When NiCu2Zn intermetallic (P4/mmm) is calculated with revPBE, the mean atomic volume is 12.2 Å3/atom. In experiments on NiCu2Zn (P4/mmm), the volume is 12.01 Å³/atom (diffraction).

When half-Heusler LiCdP (F-43m) is calculated with DFT-PBEsol, the hole eff. mass (directional harmonic avg.) is 0.150 m₀.

When a sheet of TiTe2 is calculated with revPBE, the DOS near EF (about ±0.2 eV) is 0.464 states/eV per atom and the mean in-plane stiffness (2D Young's modulus) is 40.08 N/m.

We ran DFT (LDA) on HfZrGeSiO8 (P-1) and found that its density is 6.637 g cm⁻³, its mean nearest-neighbour distance is 1.859 Å, its lattice parameter a is 4.578 Å, its unit cell dimension b is 5.450 Å, its c is 5.455 Å and its average Zr-site bond length (6 nearest neighbors) is 2.061 Å.

We ran MACE-MPA-0 (machine-learned potential) on Zn2SSe (P-4m2) and found that its bulk elastic modulus is 62 GPa.

When ZrNi4In (F-43m) is calculated with DFT-PBEsol, the mean atomic volume is 13.3 Å3/atom.

When half-Heusler MgAuSn (F-43m) (uniaxial strain ∥ [110]: -1.2%) is calculated with PBE+D3, the DOS near EF (about ±0.2 eV) is 0.330 states/eV per atom, the ⟨vF⟩ is 10.39 10⁵ m/s, the strain energy per atom is 0.975 meV/atom and the applied uniaxial stress (σ > 0 for tension) is -1.072 GPa.

When a 2D form of Ge4Te3S is calculated with PBE0@PBE, the ionization potential is 4.85 eV.

When SnSi3CGe3 (Cm) (uniaxial strain ∥ [001]: +1.2%) is calculated with DFT-PBE, the lattice parameter a is 12.66 Å, the unit cell dimension b is 3.866 Å, the c is 6.787 Å, the density is 4.390 g cm⁻³, the mean nearest-neighbour distance is 2.210 Å and the min. C–1NN distance is 1.914 Å.

We ran DFT-PBEsol on TaNbN (P4/nmm) (+2% biaxial strain in the (110) plane) and found that its DOS near EF (about ±0.2 eV) is 0.613 states/eV per atom, its strain energy per atom is 14.75 meV/atom and its average in-plane normal stress (+ tensile, − compressive) is 8.683 GPa.

We ran DFT-PBEsol on LuN (Fm-3m) (+1.6% biaxial strain in the (001) plane, other dimensions held) and found that its strain energy per atom is 9.540 meV/atom, its average in-plane normal stress (+ tensile, − compressive) is 7.205 GPa and its DOS near EF (about ±0.2 eV) is 0.035 states/eV per atom.

We ran PET-OMat-S (machine-learned potential) on Nb3WCo12 (P4/mmm) and found that its ΔHf is -0.13 eV/atom.